Calculated properties

We ran r2SCAN on Tl6IO12 (space group R-3) and found that its theoretical band gap is 0.0 eV.
When Ga5As3Te2Se (space group Pmm2, No. 25) is calculated with r2SCAN+rVV10, the theoretical band gap is 0.7 eV.
We ran r2SCANh on SrZn2O3 (space group Pmn21) and found that its theoretical band gap is 3.0 eV.
When pyrochlore yttrium hafnate (space group Fd-3m, No. 227) is calculated with HSE06 with spin-orbit coupling, the theoretical band gap is 4.7 eV.
When Zn3Te2Se (space group Imm2) is calculated with HSE06, the theoretical band gap is 2.1 eV.
We ran G0W0 with spin-orbit coupling on barium tellurate (BaTeO4) (space group P21/c, No. 14) and found that its theoretical band gap is 5.2 eV.
We ran HSE06 on CaTa4O10 (space group P1, No. 1) and found that its theoretical band gap is 1.1 eV.
We ran HSE06 on Cu2CdSiS4 (space group I-42m, No. 121) and found that its theoretical band gap is 2.4 eV. In experiments on Cu2CdSiS4 (wurtz-stannite, Pmn21), the band gap is 2.45 eV (300 K, indirect).
When TlSb3S5 (space group P21/c, No. 14) is calculated with r2SCAN+rVV10, the theoretical band gap is 1.7 eV.
When silicon monoselenide (SiSe) (space group Cmcm, No. 63) is calculated with B3LYP, the theoretical band gap is 1.4 eV.
When Y2Rh3Sn5 (space group Cmc21, No. 36) is calculated with r2SCAN, the theoretical band gap is 0.0 eV. In experiments on it, the band gap is 0 eV (metallic, no gap).
We ran r2SCAN on Sc9Ni5Ge8 (space group Immm) and found that its theoretical band gap is 0.0 eV.
We ran DD-RSH-CAM on LiSiB (space group F-43m, No. 216) and found that its theoretical band gap is 0.6 eV.
We ran r2SCAN on Tl2HfTe3 (space group P21/m) and found that its theoretical band gap is 0.3 eV.
When ZrMoO5 (space group C2/c) is calculated with HSE06, the theoretical band gap is 3.6 eV.
When MgZn3Te4 (space group I-42m, No. 121) (start: r²SCAN) is calculated with GW (G0W0 from r2SCAN), the theoretical band gap is 2.9 eV. In the lab, MgZn3Te4 (alloy, F-43m) shows a band gap of 2.4 eV (UV-vis-NIR transmittance).